Calculated properties

In the lab, K2ZnTe2 (Ibam) shows a band gap of 3.0 eV (powder, optical). DFT-HSE06 predicts that orthorhombic K<sub>2</sub>ZnTe<sub>2</sub> [Imm2] has a calculated VBM–CBM gap of 1.3 eV.